When ErFeO3 orthoferrite is calculated with B3LYP (remark: 4f levels left out), the calculated least direct gap is 3.55 eV. As measured, ErFeO3 (Pnma) has a band gap of 2.1 eV (nanostructure).
When RbAuI3 [C2/m] is calculated with DFT-r2SCAN, the cohesive energy is 2.37 eV per atom.
When γ-CuI is calculated with DFT-PBEsol, the TO phonon at Γ is 144 cm⁻¹. As measured, CuI (F-43m) has a zone-centre TO phonon of 128 cm⁻¹ (zinc blende, 190 K, Raman).
When Ba5In4Te4S7 [Imm2] is calculated with HSE06+D3, the volume is 30 Å³ per atom. In experiments on Ba5In4Te4S7 (Imm2), the volume is 31.43 Å³/atom (293 K, diffraction).
We ran DFT-r2SCAN on β-GaS [P63/mmc] and found that its isotropic shear modulus is 17.0 GPa, its isotropic Young's modulus is 41.5 GPa, its isotropic Poisson's ratio is 0.217, its elastic constant C11 is 118 GPa, its elastic constant C12 is 29.7 GPa and its elastic constant C13 is 5.0 GPa. In the lab, it shows a C11 of 122 GPa (Brillouin scattering by Polian et al.), a C12 of 33.2 GPa (β, single crystal, Brillouin scattering) and a C13 of 15 GPa (β, single crystal, Brillouin scattering).
We ran r²SCAN-L on tetragonal CsAuI3 perovskite [I4/mmm] and found that its volume is 43 Å³ per atom. As measured, CsAuI3 (I4/mmm) has a volume of 41.49 Å³/atom (297 K, diffraction).
We ran DFT (LDA) on tetragonal BaCuSeF [No. 129] and found that its volume is 19 Å³ per atom.
When Mg2GeSe4 [Pnma] (on the r2SCAN structure) is calculated with PBEsol-1/2, the calculated band gap is 2.3 eV. Measurements on it find a band gap of 2.02 eV (orthorhombic, single crystal).
We ran optB86b-vdW on Co2FeSi [Fm-3m] and found that its lattice constant a is 5.590 Å. In experiments on Co2FeSi (Fm-3m), a = 5.64 Å (L2_1 Heusler, powder X-ray diffraction).
When tolbachite (CuCl2) is calculated with DFT-HSE06, the volume is 27 Å³ per atom. When CuCl2 (C2/m) is measured, the volume is 21.92 Å³/atom (diffraction).
We ran rev-vdW-DF2 on calcite-type NiCO3 and found that its spin moment of Ni is 1.53 μB. Experiment gives it an ordered moment of 1.9 μB (for Ni, at 4.5 K, by neutron diffraction, on a powder).
We ran HSE06, corrected for spin-orbit coupling on SrCd2Sb2 [P-3m1] and found that its formation energy is -0.6 eV per atom.
When As2O5 [P212121] is calculated with DFT-r2SCAN, the lattice constant a is 4.650 Å, the lattice constant b is 8.471 Å and the lattice constant c is 8.716 Å. As measured, it has a = 4.626, b = 8.449, c = 8.646 Å (diffraction, on the paper's own axes).
We ran B3LYP on chalcopyrite ZnSnP2 and found that its bulk modulus is 64 GPa. In the lab, it shows a bulk modulus of 69.4 GPa (chalcopyrite, 298 K).
When α-NiS is calculated with DFT-HSE06, the calculated band gap is 2.2 eV. When NiS (P63/mmc) is measured, the band gap is 0.15 eV (hexagonal NiAs-type, low-temperature phase, single crystal, optical reflectivity).
We ran RPA on α-Mg3Sb2 (using the r2SCAN-rVV10 relaxed structure) and found that its cohesive energy is 2.45 eV per atom.
We ran DFT (LDA) on orthorhombic CsTmCdTe3 [No. 63] and found that its lattice constant a is 4.361 Å, its lattice constant b is 16.340 Å and its lattice constant c is 11.400 Å. In experiments on it, a = 4.457, b = 16.824, c = 11.696 Å (293 K, diffraction, on the paper's own axes).
We ran r²SCANh on diamond-cubic Ge [Fd-3m] and found that its volume is 23 Å³ per atom. Experimentally, it has a volume of 22.64 Å³/atom (298 K, diffraction).
When triclinic Hg7InS6Cl5 [No. 2] is calculated with DFT-PBE, the volume is 28 Å³ per atom. When it is measured, the volume is 25.02 Å³/atom (293 K, diffraction).
When CoPdO2 delafossite is calculated with vdW-DF2, the volume is 11 Å³ per atom.
We ran RPBE on zincblende BP [No. 216] and found that its longitudinal speed of sound is 11.2 km/s, its transverse speed of sound is 7.39 km/s and its Debye temperature is 1051 K. Experiment gives it a Debye temperature of 985 K.
We ran RPBE on orthorhombic GdMnO3 [No. 62] and found that its lattice constant a is 6.025 Å, its lattice constant b is 7.506 Å and its lattice constant c is 5.429 Å. As measured, it has a = 5.866, b = 7.431, c = 5.318 Å (diffraction, on the paper's own axes).
When B2 RhAl is calculated with OFR2, the volume is 13 Å³ per atom.
We ran PBE+D3 on K2Ce(PO4)2 [I41/amd] and found that its volume is 16 Å³ per atom. Experimentally, it has a volume of 15.86 Å³/atom (diffraction).
We ran DFT-r2SCAN on chalcopyrite LiGaTe2 [No. 122] and found that its formation energy is -0.7 eV per atom.
When rhombohedral CoTiO3 [No. 148] (structure from r2SCAN with a Hubbard U correction) is calculated with r²SCANh, the calculated band gap is 2.9 eV. Experiment gives it a band gap of 2.88 eV (powder, diffuse reflectance).
We ran r²SCAN+rVV10 on Ni and found that its bulk modulus is 228 GPa. Experiment gives it a bulk modulus of 183 GPa (polycrystal, 293 K).
When PdTe2 [P-3m1] is calculated with r²SCAN+rVV10, the formation energy is -0.3 eV per atom. In experiments on it, the formation enthalpy is -75.75 kJ/mol, or -0.2617 eV/atom (298.15 K, solution calorimetry).
When chalcopyrite CdGeAs2 [No. 122] is calculated with rVV10, the lattice constant a is 6.093 Å and the lattice constant c is 11.543 Å. Experiment gives CdGeAs2 (I-42d) a = 5.943, c = 11.217 Å (chalcopyrite, 298 K).
When Tm2S3 [Ia-3] is calculated with BEEF-vdW, the volume is 25 Å³ per atom. Experiment gives Tm2S3 (Ia-3) a volume of 24.35 Å³/atom (diffraction).
When Ca2MgSi2O7 [P-421m] is calculated with PBE+D3, the elastic constant C33 is 156 GPa, the elastic constant C44 is 25.9 GPa and the elastic constant C66 is 59.6 GPa. When it is measured, the C33 is 151 GPa (295 K, piezoelectric resonance), the C44 is 30 GPa (295 K, piezoelectric resonance) and the C66 is 54 GPa (295 K, piezoelectric resonance).
We ran r²SCAN+D3 on hausmannite (Mn3O4) (remark: D3 may have made this false) and found that its calculated least direct gap is 1.15 eV.